Simulation summary

| Formula | Space group | Functional | Result | observed |
|---|---|---|---|---|
| orthorhombic MnSO4 | Fdd2, No. 43 | r2SCAN+U | volume 13.2 Å³ per atom | MnSO4 (Cmcm): volume 12.09 Å³/atom (diffraction) |
| Cs2AgFeBr6 | P-3m1 | r2SCAN+rVV10 | formation energy -1.23 eV per atom | - |
| infinite-layer SrFeO2 | - | PBE | bulk modulus 103 GPa | - |
| cubic cesium cerium iodide (Cs2CeI6) | Fm-3m, No. 225 | PBEsol | PBEsol gap of the bands other than f, at the valence in the Hubbard-I limit 0.0 eV | - |